Calculated properties

Crystal  Symmetry  Case  experiment  Theory  Remark  Result
GeSc2Te4  I-4m2  +2.4% biaxial strain in the (001) plane, other dimensions held  -  MACE-MPA-0 (machine-learned potential)  -  strain energy E_s 11.72 meV per atom; mean in-plane stress σ_∥ (positive = tensile) 2.485 GPa
ordered ScIn0.5Al0.5O3  R3  under biaxial strain of +1% in the (0001) plane  -  r2SCAN meta-GGA  -  volume per atom 11.2 Å3/atom
K1 La1 O6 Sn2  P4/mmm  -  -  HSE06@PBE  -  calculated minimum vertical band gap 3.267 eV
Co1 Ga5 Ti1  P4/mmm  -  -  DFT (PBE)  -  volume per atom 15.5 Å3/atom
N6 Ta1 V5  P-6m2  -  -  DFT (PBE)  -  DOS within ~0.4 eV of E_F 0.200 states/eV per atom
perovskite potassium nickel trifluoride  Pm-3m  -  highest zone-centre phonon = 447.5 cm⁻¹ (infrared reflectivity fit)  RPBE  doubtful; without LO-TO splitting  top zone-centre optical mode 379 cm⁻¹
Ni1 Pd2 Pt1 Si4  Pm  (001) plane strained biaxially by +1.5%, remaining dimensions unchanged  -  DFT (PBE)  -  DOS within ~0.2 eV of E_F 0.304 states/eV per atom; strain energy E_s 6.736 meV per atom; mean in-plane stress σ_∥ (positive = tensile) 4.866 GPa
beta-cobalt sulfate  -  -  -  PBE+U  -  net spin moment 0.00 μB per atom